Calculated properties

cubic Sc₃SiC (space group Pm3̄m), point defect Sn(Si), 1 of 7 replaced
functional: r2SCAN
a: 4.433 Å
average distance from the impurity site to the 12 nearest atoms: 3.179 Å
volumetric strain based on volume per atom: 1.005 %

hexagonal Ga₂Co₃Ca (space group P6/mmm), point defect Ti(Ca), 1 of 6 replaced
functional: PBEsol
a: 5.075 Å
lattice parameter c: 3.825 Å
average distance from the impurity site to the 18 nearest atoms: 3.096 Å
volumetric strain based on volume per atom: -1.441 %

scheelite-type ScVO4 (space group I41/a), W substituting for V, 1 in 8
functional: LDA
total magnetic moment per cell: 0.955 Bohr magnetons
maximum local spin moment: 0.563 Bohr magnetons

CsCl-type AlNi, point defect Hf(Ni), 1 of 16 replaced
functional: r²SCAN+rVV10
density of states N(E) averaged over approximately EF ± 0.4 eV: 0.519 states/eV per atom

monoclinic HgTeSe₂ (space group C2/m), 2D sheet, layer count 2
functional: HSE06+D3
electron affinity χ: 3.95 eV

cubic Cu₃Ti₃O (space group Fd3̄m), point defect Ag(Ti), 1 of 12 replaced
functional: optPBE-vdW
density of states N(E) averaged over approximately EF ± 0.4 eV: 0.855 states/eV per atom

Zn2SnGeO6 (space group R3)
functional: LDA
formation enthalpy: -1.90 eV atom⁻¹

cubic GaCo₇ (space group Fm3̄m)
functional: MS-PBEl
density of states N(E) averaged over approximately EF ± 0.4 eV: 0.762 states/eV per atom
spin polarization near EF: -40.05 %
maximum local spin moment: 1.625 Bohr magnetons

orthorhombic PdTa₂ (space group Fmmm), (010) slab, film thickness 12.8 Å
functional: HSE06
workfunction: 4.21 eV

tetragonal Ni₉GeSb₂ (space group P4/mmm)
functional: PET-OMat-S (machine-learned potential)
C44: 82.79 GPa
VRH Poisson's ratio: 0.320

post-perovskite MgGeO₃ (space group Cmcm), point defect In(Ge), x_In = 25%
functional: PBEsol
theoretical maximum gap around the Fermi energy: 2.185 eV
theoretical energy of the lowest unoccupied state relative to the highest occupied state: 0.000 eV
experimental value: undoped MgGeO3 (Pbca): optical gap = 5.68 eV (polycrystal, 295 K, diffuse reflectance)

hexagonal Ni₆ScP₄ (space group P6̄m2)
functional: MS-PBEl
density of states N(E) averaged over approximately EF ± 0.4 eV: 0.471 states/eV per atom

K2PuCl6 (space group C2/m), (110) surface, 11.7 Å film
functional: r2SCAN
total magnetic moment per atom: 0.44 μB per atom

In6Se5S (space group P3m1), Cl substituting for S, 1 in 4
functional: r²SCAN+D3(BJ)
substitution energy: 0.75 eV

Pt4NiPd3Au4Ga4 (space group I4mm)
functional: PBEsol
formation enthalpy: -0.38 eV atom⁻¹

Rh3Zn2Sb (space group P-3m1), (11-20) surface, 4.3 Å film
functional: r2SCAN
workfunction: 4.67 eV

tetragonal RuCr₄ (space group I4/m), (100) slab, film thickness 12.8 Å
functional: HSE12s
workfunction: 4.28 eV

tetragonal Mo₈Ta (space group I4/mmm)
functional: EAM (force field)
mean atomic volume: 15.8 Å³ per atom

SiO2 (space group P1), S substituting for O (site 8 of 8), 1 in 40
functional: MACE-MPA-0 (machine-learned potential)
substitution energy: 4.02 eV

monoclinic MoHf₁₀Ge₅ (space group Pm), intermediate pair
functional: OFR2
remark: doubtful: it includes the strain energy of another functional's geometry
E(pair) − E(isolated defects): 0.163 eV

Pb4S2SeTe (space group C2/m)
functional: r2SCAN
remark: doubtful
CBM effective mass: 0.16 m0

tetragonal Pd₃NbZr₄ (space group P4/mmm), (110) slab, film thickness 12.0 Å
functional: LDA
remark: doubtful: it includes the strain energy of another functional's geometry
γ_surf: 1.96 J/m2

GeO, F substituting for O in a sheet, 1 in 16
functional: r2SCAN
remark: doubtful: a label or description may not fit the structure that was computed
average distance from the impurity site to the 3 nearest atoms: 2.392 Å

MgCu2In (space group P63/mmc), Ni substituting for Cu, 1 in 12
functional: MACE-MPA-0 (machine-learned potential)
substitution energy: -0.23 eV